According to HSE06, ordered Ge0.6875Sn0.3125 (space group P3m1, no. 156) has a density of states N(E) averaged over approximately EF ± 0.4 eV of 0.094 states/eV per atom.
According to PBEsol, MoTiN2 (space group P-6, no. 174) has a density of states N(E) averaged over approximately EF ± 0.4 eV of 0.192 states/eV per atom, a VRH shear modulus G of 167.6 GPa, a Hill Young's modulus EH of 423.8 GPa, a C11 of 504.8 GPa, a C12 of 222.8 GPa and a C13 of 146.8 GPa.
According to r2SCAN, SnAu3NiAg (space group R3m, no. 160) has a density of states N(E) averaged over approximately EF ± 0.4 eV of 0.463 states/eV per atom and a maximum phonon frequency at Γ (simulation cell) of 253.3 cm^-1.
At the optB88-vdW level, Ni2PtAg3Bi6 (space group R-3) (+1% biaxial strain in the (0001) plane) shows a density of states N(E) averaged over approximately EF ± 0.4 eV of 0.416 states/eV per atom.
According to LDA+SOC, D0c AlPt3 has a density of states N(E) averaged over approximately EF ± 0.4 eV of 0.515 states/eV per atom.
At the AM05 level, WAlS3O (space group P-1) shows a density of states N(E) averaged over approximately EF ± 0.4 eV of 0.339 states/eV per atom.
At the WC level, Pt4Cu (space group Fmmm, no. 69) shows a density of states N(E) averaged over approximately EF ± 0.4 eV of 1.293 states/eV per atom.
According to rVV10, NbHfSe4 (space group P2/m, no. 10) has a density of states N(E) averaged over approximately EF ± 0.4 eV of 0.488 states/eV per atom.
At the r2SCAN level, Ta9Sn2Pb (space group C2/m) (-1.2% biaxial strain in the (100) plane) shows a density of states N(E) averaged over approximately EF ± 0.4 eV of 0.674 states/eV per atom, an E_strained − E_unstrained of 3.490 meV per atom and an average of the two in-plane principal stresses (tension taken as positive) of -2.413 GPa.
According to LDA, PdRuP (space group F-43m, no. 216) (remark: doubtful) has a density of states N(E) averaged over approximately EF ± 0.4 eV of 0.469 states/eV per atom.
According to PBEsol, Zn6SeTe3S2 (space group C2, no. 5) has a density of states N(E) averaged over approximately EF ± 0.4 eV of 0.266 states/eV per atom.
According to vdW-DF2, HfZrTa2V4Ge4 (space group I4mm) has a density of states N(E) averaged over approximately EF ± 0.4 eV of 0.493 states/eV per atom.
According to r2SCAN, niobium(IV) fluoride (NbF4) (space group I4/mmm, no. 139) has a density of states N(E) averaged over approximately EF ± 0.4 eV of 0.525 states/eV per atom.
At the r²SCAN+SOC level, Sn3Rh4Nb4Sb (space group P-43m, no. 215) (+1% equibiaxial strain in (111), other strain components zero) shows a density of states N(E) averaged over approximately EF ± 0.4 eV of 0.889 states/eV per atom, an E_strained − E_unstrained of 4.586 meV per atom and an average of the two in-plane principal stresses (tension taken as positive) of 3.632 GPa.
According to r²SCAN-L, Zr8AlIn (space group P4/m) has a density of states N(E) averaged over approximately EF ± 0.4 eV of 1.090 states/eV per atom and a mixing energy relative to Zr4Al and Zr4In in the I4/m structure of -7.559 meV per atom.
According to LAK, D022 tantalum trialuminide has a density of states N(E) averaged over approximately EF ± 0.4 eV of 0.160 states/eV per atom.
At the vdW-DF2 level, Ta3Nb5AlGaGe2 (space group P1) shows a density of states N(E) averaged over approximately EF ± 0.4 eV of 0.746 states/eV per atom and a mixing energy relative to Ta8AlGaGe2 and Nb8AlGaGe2 in the P422 structure of -2.12 meV per atom.
According to PBEsol, Hf2SnSTe3Se2 (space group P1) has a density of states N(E) averaged over approximately EF ± 0.4 eV of 0.307 states/eV per atom.
According to r2SCAN, Sn3Nb4Sc4Ge (space group I4mm, no. 107) has a density of states N(E) averaged over approximately EF ± 0.4 eV of 0.752 states/eV per atom.
At the PBEsol level, Zr3GaSc2N6 (space group C2/m, no. 12) shows a density of states N(E) averaged over approximately EF ± 0.4 eV of 0.237 states/eV per atom, a VRH shear modulus G of 152.8 GPa, a Hill Young's modulus EH of 376.2 GPa, a maximum phonon frequency at Γ (simulation cell) of 569.4 cm^-1, a mixing energy relative to ScZrN2 and GaZrN2 in the P4/mmm structure of 19.12 meV per atom and a ν_VRH of 0.231.
According to WC, L10 MnPt (+2.25% equibiaxial strain in (110), other strain components zero) has a density of states N(E) averaged over approximately EF ± 0.4 eV of 0.478 states/eV per atom and a largest on-site spin moment of 3.743 Bohr magnetons. In the lab, unstrained MnPt (P4/mmm) shows an ordered moment of 4.3 μB (powder, for Mn, 295 K, neutron diffraction).
According to PBEsol, SnFe2Ni9 (space group Immm, no. 71) has a density of states N(E) averaged over approximately EF ± 0.4 eV of 1.050 states/eV per atom, a spin polarization P close to the Fermi level of -35.75 %, a VRH shear modulus G of 87.90 GPa, a Hill Young's modulus EH of 231.1 GPa, a maximum phonon frequency at Γ (simulation cell) of 286.2 cm^-1 and a largest on-site spin moment of 2.742 Bohr magnetons.
According to PBEsol, tungsten hemiboride (W2B) (space group I4/mcm, no. 140) has a density of states N(E) averaged over approximately EF ± 0.4 eV of 0.543 states/eV per atom.
According to rVV10, 3R-TaSe2 (space group R3m) has a density of states N(E) averaged over approximately EF ± 0.4 eV of 0.679 states/eV per atom.
According to r2SCAN, InAl3Zn2Zr2 (space group Fmmm, no. 69) has a density of states N(E) averaged over approximately EF ± 0.4 eV of 0.242 states/eV per atom, a maximum phonon frequency at Γ (simulation cell) of 333.9 cm^-1 and a mixing energy relative to ZrZnAl2 and ZrZnIn2 in the P4/mmm structure of 25.16 meV per atom.
At the HSE06 level, Al2NiCo5 (space group I4/mmm, no. 139) shows a density of states N(E) averaged over approximately EF ± 0.4 eV of 0.316 states/eV per atom, a spin polarization P close to the Fermi level of -14.16 %, a VRH shear modulus G of 43.14 GPa, a Hill Young's modulus EH of 118.4 GPa, a maximum phonon frequency at Γ (simulation cell) of 357.7 cm^-1 and a largest on-site spin moment of 1.756 Bohr magnetons.
According to HSE06, Al2V3Ti3C4 (space group P-3m1, no. 164) (in the Ti3Ta3Al2C4 lattice) has a density of states N(E) averaged over approximately EF ± 0.4 eV of 0.331 states/eV per atom.
According to LDA, PdMn (space group P4/mmm, no. 123) has a density of states N(E) averaged over approximately EF ± 0.4 eV of 0.604 states/eV per atom and a largest on-site spin moment of 3.546 Bohr magnetons. In the lab, PdMn (CuAuI type, P4/mmm) shows an ordered moment of 4.4 μB (for Mn, 298 K, neutron diffraction).
At the LDA level, Ti4S2Se5Te (space group P3m1, no. 156) shows a density of states N(E) averaged over approximately EF ± 0.4 eV of 0.436 states/eV per atom.
According to PBEsol, NiBa2SbO6 (space group Fm-3m, no. 225) (remark: doubtful: the average over energy may be far from the value at the Fermi level itself, and can even change the other way) has a density of states N(E) averaged over approximately EF ± 0.4 eV of 0.393 states/eV per atom.
According to WC, Sc6Si2TeSe3 (space group C2) has a density of states N(E) averaged over approximately EF ± 0.4 eV of 0.392 states/eV per atom.
At the LDA level, Sc2SbAs (space group P4/mmm) shows a density of states N(E) averaged over approximately EF ± 0.4 eV of 0.182 states/eV per atom and a mixing energy relative to ScSb and ScAs in the Fm-3m structure of 63.39 meV per atom.